Calculated properties

PBE+D3(BJ) predicts that CuNa5Sb2 (R-3m) (remark: doubtful: the gap is so narrow that the bands may be inverted) has a mean electron mass of 0.45 m_e.
In the lab, CoFe (Pm-3m) shows a volume of 11.66 Å³/atom (diffraction). DFT-r2SCAN predicts that CoFe (P-6m2) (remark: doubtful) has a volume of 10 Å³/atom.
vdW-DF-C09 gives the (010) surface plane of AlB3N3P (Cm) (7.0-Å-thick slab) (remark: doubtful: it includes the strain energy of another functional's geometry) a surface energy of 1.5 J/m2.
DFT (LDA) predicts that rock-salt CSc has a density of states within about 0.4 eV of the Fermi level of 0.730 states/eV per atom.
HSE06@PBE predicts that the (010) surface plane of Ge2N2O (Cmc2_1) (5.8-Å-thick slab) has a calculated band gap of 2.7 eV.
Experimentally, LaLuO3 (Pnma) has an optical gap of 5.6 eV (at an unstated temperature, on a single crystal). PBE0 predicts that LaLuO3 (P3m1) has a calculated widest gap near the Fermi level of 6.112 eV and a calculated gap between filled and empty levels of 6.112 eV.
DFT-PBE gives Sn at the Sb position (SnSb) (next to 2 Se and 4 Te) in a sheet of ordered Sb2Se0.5Te2.5 (site fraction 1/8) (remark: doubtful: the moment doesn't fit the electron count, so bands are partly filled on this k-mesh) a net spin moment of the cell of 0.778 μB and a largest spin moment on one atom of 0.103 μB.
DFT-PBEsol gives the (110) surface of OsRhAl2 (Fm-3m) (16.9 Å film) (remark: doubtful) a density of states within about 0.2 eV of the Fermi level of 0.469 states/eV per atom.